At the revPBE level, a sheet of Br1 O1 V1 (+2% biaxial strain in its plane) shows a work function of 5.15 eV. According to AM05, ordered Cd0.5Hg0.5S in Cm, No. 8 (+1% uniaxial strain along [100]) has a calculated band gap of 0.47 eV. At the DFT (PBE) level, Al1 As1 (+0.75% biaxial strain in the (001) plane) shows an energy relative to the unstrained cell of 0.846 meV/atom and a mean in-plane stress, positive in tension of 0.782 GPa. According to LAK, CaLu2CrO6 in R-3 has a calculated band gap of 0.58 eV. According to SevenNet-0 (machine-learned potential), C2 Nb1 Si1 in P3m1, No. 156 has a formation energy of -0.09 eV/atom. At the DFT (PBEsol) level, Hf2SnO6 in Immm (remark: doubtful) shows a hole mass (harmonic mean over directions) of 1.239 m_e. At the PET-OMAD-S (machine-learned potential) level, KNaAl2Te4 in I422 (+3% uniaxial strain along [001], other dimensions held) shows an energy relative to the unstrained cell of 5.465 meV/atom and a uniaxial stress, positive in tension of 1.937 GPa. At the DFT (PBE) level, B2 RuAl in Pm-3m, No. 221 (-1.5% biaxial strain in the (001) plane) shows a density of states within about 0.2 eV of the Fermi level of 0.782 states/eV per atom, a mean Fermi velocity of 5.577 10⁵ m/s, an energy relative to the unstrained cell of 6.421 meV/atom and a mean in-plane stress, positive in tension of -5.146 GPa. At the HSE06 hybrid DFT level, TaNb4P5 in P-6m2 (+2% biaxial strain in the (0001) plane) shows a calculated band gap of 0.00 eV. At the PBE+U level, Co2 O6 Pb1 Zr1 in P4/mmm, No. 123 shows a calculated band gap of 0.00 eV. At the revPBE level, Cu2 Ir1 in I4/mmm, No. 139 shows a density of states within about 0.2 eV of the Fermi level of 0.905 states/eV per atom and a mean Fermi velocity of 3.710 10⁵ m/s. According to DFT (PBEsol), Ga2AlBN4 in Pm has a formation energy of -0.84 eV/atom. At the DFT (PBEsol) level, ordered Mg0.25Zn0.75O in I-42m, No. 121 (-1.5% biaxial strain in the (001) plane) shows a lattice constant a of 4.486 Å, a lattice constant c of 9.309 Å, a density of 5.044 g/cm³, a mean distance to the nearest neighbour of 1.964 Å, a shortest distance from O to its first shell of neighbours of 1.960 Å and a longest distance from O to its first shell of neighbours of 1.970 Å. According to DFT (PBE), Au1 H4 Y1 in Cmmm, No. 65 has a density of states within about 0.2 eV of the Fermi level of 0.082 states/eV per atom. According to PET-OMat-S (machine-learned potential), Ni1 Pt1 Ru2 in P4/mmm, No. 123 (-1.2% uniaxial strain along [100]) has a volume of 13.5 Å³/atom. According to r2SCAN+D3(BJ), S2 Sn1 in Ibam, No. 72 has a lowest optical phonon at the zone centre (negative if imaginary) of 63.51 cm⁻¹. According to DFT (PBE), Ge1 Nb1 Si1 Zr1 in Pmm2, No. 25 has a volume of 17.9 Å³/atom. When K3Bi (P63/mmc) is measured, the volume is 45.17 Å³/atom (diffraction). According to SCAN, cubic K3Bi in Fm-3m has a volume of 38.8 Å³/atom. At the PET-OMat-S+D3(BJ) (machine-learned potential) level, HfSSe in P3m1 shows an elastic constant C44 of 14.92 GPa. At the r2SCAN meta-GGA level, BiSi3 in Im-3m shows a density of states within about 0.2 eV of the Fermi level of 0.526 states/eV per atom. Experiment gives unstrained HfO2 (phase not stated) a density of 10.2 g/cm³. At the DFT (PBEsol) level, tetragonal HfO2 (+1% uniaxial strain along [001]) shows a lattice constant a of 3.561 Å, a lattice constant c of 5.196 Å, a density of 10.61 g/cm³, a mean distance to the nearest neighbour of 2.063 Å, a shortest distance from Hf to its first shell of neighbours of 2.063 Å and a longest distance from Hf to its first shell of neighbours of 2.365 Å. At the DFT (PBEsol) level, Ga3 N7 Sc4 in Cm, No. 8 (remark: doubtful) shows an electron effective mass of 0.49 m_e. According to DFT (PBEsol), Pd1 Si4 Ti2 Zr1 in Pm, No. 6 (+1% biaxial strain in the (010) plane) has a volume of 15.4 Å³/atom. According to DFT (PBEsol), YScO3 in R3c (on the lattice of YLuO3) (remark: without LO-TO splitting) has a highest zone-center phonon of 560 cm-1.